Computed values

At the HSE12s level, Sr2STe (space group R3m) shows a calculated min. direct gap of 2.954 eV.
At the DD-r²SCANH level, GaAl2PAs2 (space group P3m1) (at 4 GPa) shows a calculated min. direct gap of 2.714 eV.
According to LDA, monoclinic calcium bismuth selenide CaBiSe3 (space group C2/m) (cell parameters taken from BaBiSe3) has a calculated min. direct gap of 1.119 eV.
According to r²SCAN, Ag2CdGeSeTe3 (space group Cm) (-1% uniaxial strain along [100]) has a calculated min. direct gap of 0.196 eV.
At the GW (G₀W₀@r²SCAN) level, tetragonal magnesium indium tin nitride MgIn2SnN4 (space group I-42m) (cell parameters taken from MgGa2SnN4) shows a calculated min. direct gap of 1.907 eV.
According to r²SCAN+rVV10, LaYO4 (space group P1) has a calculated min. direct gap of 3.206 eV.
According to r²SCAN+D3(BJ), Ca2Ga2Se5 (space group P-3m1) has a calculated min. direct gap of 0.398 eV.
According to LDA, rhombohedral lithium hydride LiH (space group R3m) (biaxially strained by -4.5% in the (0001) plane) has a calculated min. direct gap of 2.893 eV.
According to TPSSh, SiO2 (space group P6322) (+1.12% shear strain between [11-20] and [1-100]) has a calculated min. direct gap of 6.867 eV, an E_strained − E_unstrained of 0.346 meV/atom and a shear stress τ of 0.605 GPa. Experimentally, unstrained SiO2 (P42/mnm) has an optical gap of 8.75 eV (single crystal, 290 K, optical absorption threshold).
At the HSE06 level, β-Mg2V2O7 (biaxially strained by -3% in the (010) plane) shows a calculated min. direct gap of 4.312 eV.
At the HISS level, rhombohedral indium aluminum arsenide In4AlAs5 (space group R3m) (cell parameters taken from In4AlP5) shows a calculated min. direct gap of 1.815 eV.
According to M11, Li4SrAs2 (space group R-3m) has a calculated min. direct gap of 6.232 eV.
At the PBEsol level, trigonal yttrium scandium indium nitride YScInN3 (space group P3m1) (biaxially strained by -0.75% in the (10-10) plane) shows a calculated min. direct gap of 1.944 eV.
At the LDA level, trigonal indium aluminum gallium antimonide In3Al2GaSb6 (space group P31m) shows a calculated min. direct gap of 0.188 eV.
At the TASK level, monoclinic C2H3AgClN (space group P21/m) shows a calculated min. direct gap of 4.079 eV.
At the HSE06 level, rhombohedral Cd5SSe3Te (space group R3m) (4 GPa) shows a calculated min. direct gap of 0.925 eV.